Li2TaNbO6 [R3] | PBE | calculated VBM–CBM gap: 3.51 eV
ordered Mg0.25Zn0.75O [P3m1], uniaxial strain ∥ [0001]: -1% | PBE0@PBE | calculated VBM–CBM gap: 3.76 eV; vs observed: Mg0.25Zn0.75O (alloy, P63mc): band gap = 3.83 eV (film, optical absorption)
CsRbZrF6 [P3m1] | LAK | calculated VBM–CBM gap: 7.69 eV
Cd2Ge2N3Cl3 [R3] | PBEsol | calculated VBM–CBM gap: 1.08 eV
GeSi2 [Imma], at 3 GPa | PBEsol | calculated VBM–CBM gap: 0.31 eV
SrCaCd4Bi4 [P2/m], -3% biaxial strain parallel to (001) | PBE+D3(BJ) | calculated VBM–CBM gap: 0.00 eV
GeAsSe, sheet, +1% biaxial strain in its plane | HSE06+D3(BJ) | calculated VBM–CBM gap: 2.73 eV
gold monobromide (AuBr) [P42/ncm], uniaxial strain ∥ [100]: +1% | HSE06@PBE | calculated VBM–CBM gap: 2.42 eV
γ-silicon nitride [Fd-3m], (001)-plane biaxial strain: +1%, cell clamped out of plane | PBE | calculated VBM–CBM gap: 3.18 eV; vs observed: unstrained Si3N4 (γ, spinel, Fd-3m): band gap = 5.05 eV
ordered W0.5Mo0.5S2 [P-6m2], at 4 GPa | HSE06@PBE | calculated VBM–CBM gap: 1.03 eV; vs observed: W0.5Mo0.5S2 (alloy, P63/mmc) at ambient pressure: band gap = 1.4 eV (photoluminescence at ambient conditions)
ordered MoS1.5Se0.5 [Pmm2] | GFN1-xTB (tight binding) (remark: doubtful: it relaxed to a cell whose proportions differ from the given one's by over 8%) | calculated VBM–CBM gap: 0.73 eV; vs observed: MoS1.5Se0.5 (alloy, P63/mmc): optical gap = 1.79 eV (1 layer, photoluminescence)
Ag2CuSn [P3m1], at 10 GPa | PBE | calculated VBM–CBM gap: 0.00 eV
tetragonal tungstic oxide [P4/ncc] | HSE06@PBE | calculated VBM–CBM gap: 2.38 eV; vs observed: WO3 (γ, monoclinic I): band gap = 2.6 eV (298 K)
SnCdSeTe [Pm], at the lattice parameters of SnGeSeTe | rVV10 | calculated VBM–CBM gap: 0.00 eV
Fe15Co [Pm-3m], uniaxial strain ∥ [001]: +2% | PBEsol | calculated VBM–CBM gap: 0.00 eV
tetragonal rutile stannic oxide, +1.5% [100] uniaxial strain, lateral dimensions fixed | PBE | calculated VBM–CBM gap: 0.92 eV; vs observed: SnO2 (P42/mnm): band gap = 3.7 eV (n-type)
NiSi2 [Fm-3m], +3% biaxial strain in the (111) plane, other dimensions held | r2SCAN | calculated VBM–CBM gap: 0.00 eV
ordered Sn0.375Ge0.375Si0.25 [Pmm2], uniaxial strain ∥ [010]: +1% | PBE0 | calculated VBM–CBM gap: 0.00 eV
CDA (CsH2AsO4) [P21/m], uniaxial strain ∥ [100]: +0.5% | HSE06@PBE | calculated VBM–CBM gap: 5.68 eV
copper aluminum telluride (CuAlTe2) [I-42d] | optB88-vdW | calculated VBM–CBM gap: 1.02 eV; vs observed: band gap = 2.06 eV (approximate)
A-type yttrium(III) oxide [P-3m1], +2% biaxial strain parallel to (10-10) | HSE06@PBE | calculated VBM–CBM gap: 5.96 eV; vs observed: unstrained Y2O3 (cubic, Ia-3): band gap = 5.6 eV
half-Heusler ScPdSb [F-43m] | GW (G0W0@PBE) | calculated VBM–CBM gap: 0.52 eV; vs observed: band gap = 0.23 eV
1T-HfS2 [P-3m1] | GW (G0W0@LDA) | calculated VBM–CBM gap: 1.86 eV; vs observed: band gap = 1.7 eV
beta-NaFeO2-type zinc germanium nitride, [001]–[010] shear strain: +4.5% | HSE06@PBE | calculated VBM–CBM gap: 3.20 eV; vs observed: ZnGeN2 (Pna21): band gap = 3.4 eV (vapor-liquid-solid grown, photoluminescence)